DFT results

| formula | space group | case | measured | method | remark | result |
|---|---|---|---|---|---|---|
| As2GaIn2N | #156 | - | - | r²SCAN+SOC | - | E_form -0.2 eV atom⁻¹ |
| Sn3SbO4F3 | R3 | - | - | hybrid DFT (HSE06) | - | calculated band gap 3.5 eV |
| AsS2 | #12 | at the lattice parameters of SbS2 | - | HSE06+D3(BJ) | without LO-TO splitting | highest Γ-point phonon frequency 510 1/cm |
| GaIn2Rh2Ru | #139 | - | - | DFT (LDA) | doubtful: it includes the strain energy of another functional's geometry | enthalpy of mixing ΔH_mix from the P4/mmm end members RuRh2Ga3 and RuRh2In3 41.14 meV per atom |
| FeHf2MnRu4 | #139 | at the lattice parameters of Ta2MnFeRu4 | - | DFT-PBEsol | - | total magnetic moment per atom 0.9 Bohr magnetons per atom |
| AgBaCdPd | #160 | - | - | MACE-MPA-0 (machine-learned potential) | - | G_Hill 16.50 GPa; E_VRH 42.92 GPa; elastic constant C11 76.08 GPa; elastic constant C12 37.16 GPa; elastic constant C13 16.97 GPa; elastic constant C33 46.37 GPa |
| ordered MgS0.25Te0.75 | #38 | - | - | DFT-PBEsol | without LO-TO splitting | highest Γ-point phonon frequency 304 1/cm |
| AgPt | #194 | - | - | DFT (r2SCAN) | - | product of resistivity and electron mean free path in the ab plane 7.339 10⁻¹⁶ Ω m²; (ρλ)_c 15.26 10⁻¹⁶ Ω m² |
| HfPt2Se6 | R-3 | - | - | rVV10 | - | V/N 24 Å^3/atom |
| CdPSb | #5 | - | - | DFT-PBEsol | - | E_form 0.0 eV atom⁻¹ |
| stannite Cu2HgS4Sn | - | -1.6% uniaxial strain parallel to [100] | unstrained Cu2HgS4Sn (I-42m): band gap = 0.83 eV (powder, UV/Vis/NIR diffuse reflectance) | hybrid DFT (HSE06) | - | calculated band gap 0.8 eV |
| CuPt2Si | #123 | - | - | DFT-PBEsol | - | direction-averaged ρλ 10.18 10⁻¹⁶ Ω m²; product of resistivity and electron mean free path in the ab plane 10.47 10⁻¹⁶ Ω m²; (ρλ)_c 9.642 10⁻¹⁶ Ω m²; Poisson's ratio (Hill) 0.403; longitudinal wave speed cL in a polycrystal 4.255 km/s; vt (polycrystal) 1.716 km/s |